Computed values

optB88-vdW predicts that silver lead arsenide (AgPbAs) (P4₂/mmc) has a volume of 30.3 A^3/atom. LAK gives intermetallic PtTl₄ (Im-3m) (at 1 GPa) a volume of 33.5 A^3/atom. RPBE gives 4H-silicon carbide a volume of 10.7 A^3/atom. Experimentally, SiC (R3m) has a volume of 10.35 Å³/atom (diffraction). MACE-MPA-0 (machine-learned potential) predicts that indium gallium aluminum oxide (InGa₂AlO₆) (Cm) (+0.8% equibiaxial strain in (001)) has a volume of 11.7 A^3/atom. DFT-PBEsol predicts that KNa2SbI6 (P4/m) has a volume of 44.0 A^3/atom. DFT-PBE predicts that Zn₂SSe (P3m1) has a volume of 21.8 A^3/atom. PBE+U predicts that Na2NiSbF7 (Imma) has a volume of 14.5 A^3/atom. r2SCAN+D3(BJ) predicts that Sb₄SeTe₅ (P1) (-1% equibiaxial strain in (010)) has a volume of 31.4 A^3/atom. DFT (LDA) gives KBiO2 (R-3m) a volume of 16.5 A^3/atom. Measurements on KBiO2 (C2/c) find a volume of 18.92 Å³/atom (diffraction). DFT-PBEsol predicts that zirconium titanium sulfide (ZrTiS₄) (R-3m) has a volume of 17.1 A^3/atom. SevenNet-l3i5 (machine-learned potential) predicts that MgZnCu (Imma) (+3.6% uniaxial strain along [100]) has a volume of 15.6 A^3/atom. PET-OMat-S (machine-learned potential) gives MoRh5 (Cm) a volume of 14.3 A^3/atom.